DFT results

NbWSi4 in C2/m, (100) slab, 12.1-Å-thick slab / rev-vdW-DF2 / workfunction: 4.4 eV
MgZnCl4 in C2/m / PBE+D3(BJ) (remark: doubtful) / mh* (harmonic average over directions): 1.134 m0
HgZnS2O8 in Pm / GGA-PBEsol / mean atomic volume: 12 Å³ per atom
BaHfO2 in R3m, (11-20) surface, 7.3 Å film / LDA / surface energy: 0.4 J m⁻²
orthorhombic dimolybdenum carbide, (010) slab, 9.0-Å-thick slab / GGA-PBE / workfunction: 3.8 eV; vs experimental value: Mo2C (phase not stated): work function 4.74 eV
barium disilicide in P6/mmm, (11-20) slab, 16.4-Å-thick slab / r2SCAN+SOC (remark: doubtful) / DOS within ~0.2 eV of EF: 0.390 states/eV per atom
Nb3Te4 in P63/m, (0001) slab, 9.0-Å-thick slab / SevenNet-l3i5 (machine-learned potential) / surface energy: 0.6 J m⁻²
wurtzite ZnO in P63mc / GGA-PBE / mean atomic volume: 12 Å³ per atom; vs experimental value: volume 11.90 Å³/atom (293 K, diffraction)
IrPd in P4/mmm, (110) surface, 5.8 Å film / GGA-PBEsol / DOS within ~0.2 eV of EF: 1.700 states/eV per atom
Hf2TiSnO8 in Immm / r²SCAN / mh* (harmonic average over directions): 1.848 m0
AlB5N6 in R3, neutral vacancy on the N sublattice (site 1 of 4), 48 atoms per supercell / GGA-PBE / total spin magnetic moment of the cell: 1 μB / maximum atom-resolved spin moment: 0.570 μB
HfTiSi2 in P21/m, Sc at the Hf position, with 25% scandium and -0.8% equibiaxial strain parallel to (001) in the ordered crystal's frame / GGA-PBE / DOS within ~0.4 eV of EF: 0.401 states/eV per atom
TiZnTe4 in P2/m, neutral vacancy on the Ti sublattice, 24-atom supercell, elemental reference states / r²SCAN (remark: doubtful: it includes the strain energy of another functional's geometry) / E_f: 3.2 eV
GaAlP2 in P-4m2, (100) slab, 9.7-Å-thick slab / GGA-PBE / electron affinity χ: 4.5 eV
MnFe, (101) film, t_film ≈ 8 Å, surface ∥ parent {111}_cubic, outermost Mn → Co / GGA-PBEsol (remark: doubtful: the cells may be in different spin or electronic states, so their differences needn't come from the stated change) / workfunction: 5.2 eV
RuAu4 in R-3m, Pt at the Ru position, 25% Pt doping, in-plane biaxial strain of +1.5%, (0001) orientation (pseudocubic {111}) / WC / DOS within ~0.4 eV of EF: 0.699 states/eV per atom / spin polarisation near the Fermi level: -6.57 % / total spin magnetic moment of the cell: 2.41 μB / maximum atom-resolved spin moment: 0.712 μB
M'-lutetium tantalate in P2/c / GGA-PBEsol / unit-cell edge length a: 5.057 Å / unit-cell parameter b: 5.386 Å / c: 5.230 Å / theoretical density: 9.851 g/cm^3 / mean nearest-neighbour distance: 1.971 Å / angle β between the conventional lattice vectors a and c: 96.40 deg; vs experimental value: a = 5.237, b = 5.424, c = 5.058 Å (M'-type fergusonite, P2/a, ceramic, P2/a setting, powder XRD, on the paper's own axes); LuTaO4 (phase not stated): density 9.75 g/cm³
Zr2Ti2GaAl3 in P2/m / MACE-MPA-0 (machine-learned potential) / mean atomic volume: 18 Å³ per atom
CdHgZn2S4 in Cm, (010) slab, 5.9-Å-thick slab / PBE+D3 (remark: doubtful: it includes the strain energy of another functional's geometry) / surface energy: 0.5 J m⁻²
Al6AsP2Sb3 in P31m / LDA (remark: doubtful: it includes the strain energy of another functional's geometry) / E_form: -0.3 eV atom⁻¹
tantalum(IV) sulfide, sheet / GGA-PBEsol / workfunction: 5.1 eV
Mo3InTe3 in P63/m, (0001) slab, 9.2-Å-thick slab / GGA-PBE / surface energy: 0.8 J m⁻²
Na3AgO in Pm-3m / GGA-PBEsol / mean atomic volume: 19 Å³ per atom
α-lithia, (111) slab, 13.2-Å-thick slab / GGA-PBE / computed lowest direct bandgap: 3.180 eV